DFT results

At the r2SCAN+U level, In₁₁TiW₁₂O₄₈ (space group Cmmm) shows a bulk modulus of 216 GPa.

According to r2SCAN+rVV10, In₄PbBi₃ (space group I4/mcm) has a bulk modulus of 46 GPa.

According to r2SCAN+rVV10, SnGe₂As₃ (space group C2/m) has a bulk modulus of 33 GPa.

According to DFT-LDA, Zr2Ge (space group I4/mcm) has a bulk modulus of 136 GPa.

At the DFT (r2SCAN) level, ZnCoFe4O8 (space group R3m) shows a bulk modulus of 189 GPa.

According to r2SCAN+rVV10, ZrIn (space group P4/mmm) has a bulk modulus of 104 GPa.

At the r2SCAN+rVV10 level, CdSb-type ZnSb shows a bulk modulus of 59 GPa. In experiments on ZnSb (Pbca), the bulk modulus is 54.75 GPa (single crystal, 300 K, Hill average of ultrasonic elastic constants).

At the r2SCAN+rVV10 level, BaPbSi2O6 (space group Cmcm) shows a bulk modulus of 71 GPa.